DFT results

Ru2Nb5Ta5 [P2/c, No. 13] (2 + 2 superlattice) was studied in r²SCAN, where its cell volume per atom equals 17 Å³/atom.
Within r²SCAN, Fe6WMo [Amm2, No. 38] (1 + 1 superlattice) (remark: doubtful) is found to have a cell volume per atom of 13 Å³/atom.
AlAg3 [Pmmn, No. 59] was studied in HSE, where its cell volume per atom equals 17 Å³/atom.
Bi2Pt2Rb3CsSb2 [Cm, No. 8] (2 + 2 superlattice) was studied in r²SCAN (remark: doubtful: the k-mesh, or the interpolation on it, may be too coarse), where its cell volume per atom equals 38 Å³/atom.
Ni2ZrTi [Pm] (3 + 3 superlattice) was studied in GGA-PBEsol, where its cell volume per atom equals 15 Å³/atom.
InTlNb6 [P-4m2, No. 115] (2 + 2 superlattice) was studied in SevenNet-0 (machine-learned potential), where its cell volume per atom equals 19 Å³/atom.
Within GGA-PBEsol, HgSnSe [Cmme] is found to have a cell volume per atom of 26 Å³/atom.
Within GGA-PBEsol, KRbFe4Se4 [P4/mmm, No. 123] (1 + 1 superlattice) is found to have a cell volume per atom of 20 Å³/atom.
VCoS3 [P21/m, No. 11] was studied in r²SCAN, where its cell volume per atom equals 15 Å³/atom.
Within r²SCAN, InNbO4 [P21212] is found to have a cell volume per atom of 12 Å³/atom. When InNbO4 (P2/c) is measured, the volume is 11.96 Å³/atom (diffraction).
LiNbO3-type ZnSnO3 [R3c] was studied in GGA-PBEsol, where its cell volume per atom equals 11 Å³/atom.
Within GGA-PBEsol, Pb2MgCaP4 [I-4, No. 82] (1 + 1 superlattice) is found to have a cell volume per atom of 28 Å³/atom.